Calculated properties

Formula	Space group	System	measured	Theory	Formation energy [eV per atom]
Li2HfWO6	Pc	-	-	r2SCAN	-2.74
Zr3TaSi2	Fmm2	-	-	r2SCAN	-0.76
La2Ni4CuGe3	P-4m2	-	-	r2SCAN	-0.59
Sr3Cu2Ge3	Cmcm	-	-	r2SCAN	-0.50
Zr4Pd2N	Fd-3m	non-spin-polarized	-	r2SCAN	-1.01
TmBi2O4Br	P4/mmm	-	-	r2SCAN	-2.21
Ag24Mg7TiF48	P-1	-	-	r2SCAN	-2.04
ordered Hf0.5Ti0.5O2	P-421m	-	HfTiO4 (orthorhombic alpha-PbO2 type, disordered, Pbcn): formation enthalpy = -2034 kJ/mol, or -3.513 eV/atom (powder, 298 K, oxide-melt solution calorimetry with tabulated oxide enthalpies)	r2SCAN	-3.52
Ga8Sb7N	F-43m	-	-	r2SCAN+rVV10	-0.07
MnSn2O6	P42/mnm	-	-	HSE06	-1.63
Sc3GeN2	P63/mmc	-	-	revTPSS	-1.66
inverse spinel dizinc stannate	Imma	-	-	HSE06	-1.58
PrAgAs2	Pnma	-	-	r2SCAN+rVV10	-0.92
germanium(IV) sulfide	P21/c	-	GeS2 (phase not stated): formation enthalpy = -125.4 kJ/mol (298 K)	r2SCAN+rVV10	-0.39
BaRhHf7O16	R3	-	-	r2SCAN0	-3.50
K2PuO4	I4/mmm	-	-	r2SCAN	-2.48